Calculated properties

rubidium hexafluoroantimonate [R-3] by DFT (PBE) → average volume per atom 17.3 Å^3/atom
barium lanthanum iron oxide BaLa2FeO5 [P4/mbm] by PBE+U → average volume per atom 15.9 Å^3/atom
sodium bismuth selenide NaBiSe2 [P4/mmm] by MACE-MPA-0 (machine-learned potential) → average volume per atom 26.5 Å^3/atom
Y2Sc4AlN7 [Imm2] by PET-OMAD-S (machine-learned potential) → average volume per atom 11.8 Å^3/atom
LiBiS2 [P4/mmm], +0.75% biaxial strain in the (001) plane by DFT (PBEsol) → average volume per atom 21.4 Å^3/atom
yttrium indium nitride YInN2 [P4/mmm] by DFT-LDA → average volume per atom 13.4 Å^3/atom
rock-salt zirconium(III) nitride by DFT (r2SCAN) → average volume per atom 12.1 Å^3/atom [lab value: volume = 11.99 Å³/atom (diffraction)]
PbSiGe2 [Pmm2], +3% uniaxial strain along [100] by LAK → average volume per atom 28.3 Å^3/atom
ordered Ta0.5Nb0.5Al3 [C2/m], +1.6% uniaxial strain along [001] by DFT (PBEsol) → average volume per atom 15.8 Å^3/atom
Fe2CoNi [P4/mmm], +2% biaxial strain in the (001) plane by DFT (PBEsol) → average volume per atom 11.1 Å^3/atom
η-Hf3N2 [R-3m], +1% uniaxial strain along [0001] by MACE-MPA-0 (machine-learned potential) → average volume per atom 14.0 Å^3/atom
RbSn2PCl6 [P4/mmm] by MACE-MPA-0 (machine-learned potential) → average volume per atom 32.6 Å^3/atom
Ir2Pd intermetallic [I4/mmm], -1.6% biaxial strain in the (001) plane by DFT (PBEsol) → average volume per atom 14.0 Å^3/atom
zinc telluride [P6222] by BLYP+D3(BJ) → average volume per atom 25.2 Å^3/atom [lab value: ZnTe (F-43m): volume = 28.22 Å³/atom (diffraction)]
Ga3Al4PAs6 [Cm], +2% biaxial strain in the (100) plane by GFN1-xTB (tight binding) → average volume per atom 23.1 Å^3/atom
Li2TaSbN4 [C2/m] by DFT-LDA → average volume per atom 10.5 Å^3/atom